Simulation summary

Task: estimate the PBEsol result for AuCuSn2 (P-3m1, No. 164) (-3.6% axial strain in the [0001] direction).
Answer: cell volume per atom 20.0 Å3/atom

Task: estimate the PET-OMat-S (machine-learned potential) result for Fe2CoNi (I-4m2, No. 119) (-2.4% axial strain in the [110] direction).
Answer: cell volume per atom 11.2 Å3/atom

Q: What does SevenNet-0 (machine-learned potential) give for YbSnWO6 (P4mm, No. 99) (under 3 GPa)?
A: The cell volume per atom is 13.6 Å3/atom.

Q: What does rigid-ion Morse (force field) give for cubic barium zirconate?
A: The cell volume per atom is 14.8 Å3/atom.
Experimentally, BaZrO3 (Pm-3m) has a volume of 14.73 Å³/atom (diffraction).

Task: estimate the MACE-MPA-0 (machine-learned potential) result for Cu2CdZnO4 (Cm, No. 8).
Answer: cell volume per atom 13.1 Å3/atom

Task: estimate the PET-OMat-S (machine-learned potential) result for Ge11Si (Cm, No. 8).
Answer: cell volume per atom 23.6 Å3/atom

Q: What does SevenNet-0 (machine-learned potential) give for B2 LuIr?
A: The cell volume per atom is 18.9 Å3/atom.
Experiment gives LuIr (Pm-3m) a volume of 18.46 Å³/atom (diffraction).

Q: What does LDA give for InAl5N6 (P3m1, No. 156) (biaxial ε_∥ = -2.4%, (0001) plane)?
A: The cell volume per atom is 10.6 Å3/atom.

Task: estimate the PET-OMat-S (machine-learned potential) result for InGaAl8As10 (Cm, No. 8).
Answer: cell volume per atom 24.1 Å3/atom

Q: What does GFN1-xTB (tight binding) give for ordered Ga0.75Al0.25P (Amm2, No. 38)?
A: The cell volume per atom is 22.2 Å3/atom.

Task: estimate the PBE result for Ag2TaNbO6 (R3).
Answer: cell volume per atom 12.5 Å3/atom

Q: What does r2SCAN give for NbWAl10 (R-3, No. 148) (+1% axial strain in the [0001] direction)?
A: The cell volume per atom is 15.6 Å3/atom.

Task: estimate the rVV10 result for GeInSbS4 (R3m, No. 160).
Answer: cell volume per atom 23.5 Å3/atom

Q: What does PBE give for TaGe (I41md, No. 109)?
A: The cell volume per atom is 18.3 Å3/atom.

Task: estimate the PET-OMat-S (machine-learned potential) result for ordered NiSi0.25Ge0.75 (Pm, No. 6) (biaxial ε_∥ = +1%, (100) plane).
Answer: cell volume per atom 13.4 Å3/atom

Task: estimate the PBE+U result for Sr2MnB2O6 (P21/c).
Answer: cell volume per atom 13.7 Å3/atom

Q: What does PBE+U give for Rb2MnW3O12 (R-3m)?
A: The cell volume per atom is 15.2 Å3/atom.

Q: What does rigid-ion Morse (force field) give for Mg2TiGeO6 (R3, No. 146) (biaxial ε_∥ = +1%, (0001) plane)?
A: The cell volume per atom is 10.4 Å3/atom.

Task: estimate the vdW-DF-cx result for LaIr3 (R-3m, No. 166) (under 8 GPa).
Answer: cell volume per atom 17.7 Å3/atom

Task: estimate the PBEsol result for molybdenum (Mo) (Im-3m, No. 229).
Answer: cell volume per atom 15.3 Å3/atom
Measurements on Mo (Im-3m) find a volume of 15.57 Å³/atom (diffraction).

Q: What does GFN1-xTB (tight binding) give for Co3Ni2Si10 (R-3m) (-1.5% biaxial strain in the (11-20) plane)?
A: The cell volume per atom is 13.9 Å3/atom.

Q: What does rev-vdW-DF2 give for Sn3Pb3C4Ge2 (P3m1, No. 156) (under 3 GPa)?
A: The cell volume per atom is 20.9 Å3/atom.

Task: estimate the LDA result for ordered IrSi0.25Ge0.75 (Pm, No. 6).
Answer: cell volume per atom 14.9 Å3/atom

Q: What does PET-OMat-S (machine-learned potential) give for BaSnN2C2S2Cl2 (Pm)?
A: The cell volume per atom is 23.6 Å3/atom.

Q: What does PBEsol give for ordered CdTe0.75S0.25 (Cm, No. 8)?
A: The cell volume per atom is 31.8 Å3/atom.

Task: estimate the LDA result for ordered In2S2.5Se0.5 (C2, No. 5) (+1% axial strain in the [100] direction).
Answer: cell volume per atom 22.0 Å3/atom

Q: What does PBEsol give for Au5CuSn2 (Pmm2, No. 25)?
A: The cell volume per atom is 18.0 Å3/atom.

Task: estimate the LDA result for ordered Ge0.25Si0.75O2 (P2/m, No. 10).
Answer: cell volume per atom 8.1 Å3/atom

Task: estimate the PBE+D3 result for Al2AsSb (P-4m2).
Answer: cell volume per atom 26.3 Å3/atom

Task: estimate the PBE result for VNbCSi (R3m, No. 160).
Answer: cell volume per atom 13.0 Å3/atom

Task: estimate the rigid-ion Morse (force field) result for high-temperature clinoenstatite (MgSiO3) (C2/c) (+3% biaxial strain in the (001) plane).
Answer: cell volume per atom 11.6 Å3/atom
When unstrained MgSiO3 (Pbca) is measured, the volume is 10.43 Å³/atom (diffraction).

Task: estimate the GFN1-xTB (tight binding) result for RuO2 (P42/mnm) (+1% biaxial strain in the (001) plane).
Answer: cell volume per atom 10.7 Å3/atom
In experiments on unstrained RuO2 (P42/mnm), the volume is 10.46 Å³/atom (diffraction).